DFT results

Compound, Symmetry, System, Functional, Remark, Result, experiment
In2AlAsSb2, Imm2, "-4.5% biaxial strain in the (001) plane, other dimensions held", DFT-PBE, -, lowest ω_opt(Γ) (< 0 if imaginary) 26.59 cm^-1, -
ZnHgSeTe, P3m1, -, DFT-PBEsol, without LO-TO splitting, highest optical phonon frequency at Γ 206 cm^-1, -
CdCu3O4, Pm, -, DFT-PBEsol, -, unit-cell parameter a 5.179 angstrom; b lattice parameter 3.305 angstrom; lattice constant c 5.563 angstrom; density 6.460 g/cc; average nearest-neighbor distance ⟨d_NN⟩ 1.936 angstrom; lattice parameter β (conventional cell) 97.75 degrees, -
SbScSeTe₂, -, nanosheet, HSEsol, doubtful, valence band maximum below the vacuum level 4.81 eV, -
intermetallic W₃Ti, Cmmm, -, DFT-PBEsol, -, DOS within ~0.2 eV of E_F 0.766 states/eV per atom; average v_F 4.733 10⁵ m/s; free-carrier plasma energy averaged over all directions 6.556 eV; directionally averaged resistivity–mean free path product 7.530 10⁻¹⁶ Ω m², -
scandium gallium aluminum nitride (Sc₂GaAlN₄), Cm, -, WC, doubtful: it includes the strain energy of another functional's geometry, ΔH_f -1.33 eV per atom, -
BiNbO4, Cmmm, -, vdW-DF-cx, -, atomic volume 14.4 Å³/atom, BiNbO4 (P-1): volume 13.55 Å³/atom (diffraction)
h-BN, -, under biaxial strain of -0.75% in the (0001) plane, rev-vdW-DF2, -, E(ε) − E(0) 3.609 meV per atom; direction-averaged in-plane stress σ_ip (positive for tension) -8.428 GPa, -
Zn₂PbSeTe₂, Cm, -, SevenNet-0 (machine-learned potential), -, lowest ω_opt(Γ) (< 0 if imaginary) 14.04 cm^-1, -
B1 AlN, -, under biaxial strain of -1% in the (001) plane, DFT-PBEsol, without LO-TO splitting, highest optical phonon frequency at Γ 517 cm^-1, "AlN (F-43m): highest zone-centre phonon 646 cm⁻¹ (film, infrared spectroscopic ellipsometry)"
ScAl2N3, P3m1, -, DFT-PBEsol, -, atomic volume 11.7 Å³/atom, -
Cs4TiSnCl12, P4/mmm, at 2 GPa, DFT-PBEsol, -, atomic volume 26.7 Å³/atom, -
TiZr2TaSe8, C2/m, -, GFN1-xTB (tight binding), doubtful: it relaxed to a cell whose proportions differ from the given one's by over 8%, calculated E_gap 0.00 eV, -
Cd₂SeTe, P3m1, under biaxial strain of +1.5% in the (0001) plane, SevenNet-l3i5 (machine-learned potential), without LO-TO splitting, highest optical phonon frequency at Γ 161 cm^-1, -
chromium telluride (Cr₂Te₃), R3̄, -, DFT (r2SCAN), -, magnetic moment per atom 0.02 μ_B/atom, Cr2Te3 (P-31c): net moment 0.8 μB/atom (from magnetisation measurements)
LiTi2Te4, Fd-3m, -, DFT-PBEsol, -, ΔH_f -0.69 eV per atom, -
TaW, Pm-3m, -, RPBE, -, DOS within ~0.2 eV of E_F 0.738 states/eV per atom; average v_F 6.698 10⁵ m/s, -
Zn2SSe, P-4m2, +1.6% biaxial strain in the (110) plane, DFT-PBE, -, unit-cell parameter a 3.944 angstrom; lattice constant c 5.671 angstrom; density 4.555 g/cc; average nearest-neighbor distance ⟨d_NN⟩ 2.408 angstrom; minimum first-shell coordination distance d_min of Zn 2.387 angstrom; longest Zn–neighbour distance in the first coordination sphere 2.471 angstrom, -
rhenium iridium copper nitride (ReIrCu₂N₆), R3̄, P = 8 GPa, DFT-PBEsol, -, unit-cell parameter a 5.047 angstrom; lattice constant c 13.34 angstrom; density 9.983 g/cc; average nearest-neighbor distance ⟨d_NN⟩ 1.928 angstrom; minimum first-shell coordination distance d_min of Re 1.963 angstrom; longest Re–neighbour distance in the first coordination sphere 1.963 angstrom, -
Ba4ScNbSe8, C2/m, -, PET-MAD-S 1.6 (machine-learned potential), -, ΔH_f -1.94 eV per atom, -
MgHgF3, Pm-3m, -, DFT-PBEsol, -, unit-cell parameter a 3.995 angstrom; density 7.341 g/cc; average nearest-neighbor distance ⟨d_NN⟩ 2.163 angstrom, -
TiVO4, I-4m2, +1.5% biaxial strain in the (001) plane, DFT-PBE, -, magnetic moment per atom 0.16 μ_B/atom, -
sodium bismuth fluoride (NaBiF₄), R3̄m, -, r2SCAN+D3(BJ), -, calculated minimum vertical band gap 4.935 eV, -
intermetallic CuAl₇, C2/m, under biaxial strain of -3.6% in the (001) plane, DFT (LDA), -, DOS within ~0.2 eV of E_F 0.358 states/eV per atom, -